Computed values

Within LAK, rhombohedral HfTi3CN3 [R3m, rhombohedral] (remark: doubtful: it includes the strain energy of another functional's geometry) is found to have a formation energy of -1.6 eV per atom. A sheet of NbWS4 (+2% biaxial strain in its plane) was studied in LDA, where its density of states within about 0.2 eV of the Fermi level equals 0.420 states/eV per atom. A 2D form of W3MoS2Se6 was studied in HSE06@PBE, where its calculated smallest direct gap equals 2.090 eV. Experimentally, unstrained Ni2LaGe2 (I4/mmm) has a band gap of 0 eV (a metal, no gap). Within PBE, tetragonal Ni2LaGe2 [I4/mmm, tetragonal] (+0.5% uniaxial strain along [001]) is found to have a calculated band gap of 0.0 eV. Within rev-vdW-DF2, rhombohedral Mn2AsBr [R3m, rhombohedral] is found to have a net magnetic moment of 0.0 μB per atom. orthorhombic In4TeSe2S [Fmm2, orthorhombic] was studied in r2SCAN, where its longest distance from In to its first shell of neighbours equals 3.539 Å. tetragonal NbTiCa2O6 [P4/mmm, tetragonal] was studied in PBE, where its volume equals 12 Å³ per atom. Within MACE-MPA-0 (machine-learned potential), monoclinic Hf2LaKO6 [C2/m, monoclinic] is found to have a volume of 19 Å³ per atom. Within PBE+D3(BJ), hexagonal Ga2TeSe [P-6m2, hexagonal] (-2% uniaxial strain along [1-100]) is found to have a mean transverse strain of 0.498 %. Within r2SCAN, Sn3PbSeS3 [Imma] is found to have an energy relative to the P4/mmm order of -4.942 meV/atom. orthorhombic GaTh [Cmcm, orthorhombic] (on the lattice of ThAl) was studied in PBEsol, where its density of states within about 0.2 eV of the Fermi level equals 0.938 states/eV per atom, its mean Fermi velocity equals 3.586 10⁵ m/s, its shear modulus (Hill average) equals 42.08 GPa, its Young's modulus (Hill average) equals 105.4 GPa, its Poisson's ratio (Hill average) equals 0.253 and its longitudinal speed of sound in a polycrystal equals 3.621 km/s. hexagonal SnAl3IrMn3 [P-6m2, hexagonal] (-2.4% biaxial strain in the (0001) plane) was studied in LDA, where its largest spin moment on one atom equals 1.687 μB. trigonal SnTaSe4 [P-3m1, trigonal] (+3% biaxial strain in the (0001) plane, other dimensions held) was studied in PBE+D3(BJ), where its mean distance to the nearest neighbour equals 2.684 Å, its shortest distance from Ta to its first shell of neighbours equals 2.657 Å and its longest distance from Ta to its first shell of neighbours equals 2.657 Å. Pt4GeSi3 [Pm] (+1.2% uniaxial strain along [100]) was studied in PBE, where its volume equals 16 Å³ per atom. Within PET-OMat-S (machine-learned potential), trigonal NiCoRuSi6 [P3m1, trigonal] is found to have a lowest optical phonon at the zone centre (negative if imaginary) of 81.53 cm⁻¹. Cd4ZnO5 [R-3m] (+1.6% biaxial strain in the (0001) plane, other dimensions held) was studied in PET-OMAD-S (machine-learned potential), where its energy relative to the unstrained cell equals 6.016 meV/atom and its mean in-plane stress, positive in tension equals 4.737 GPa.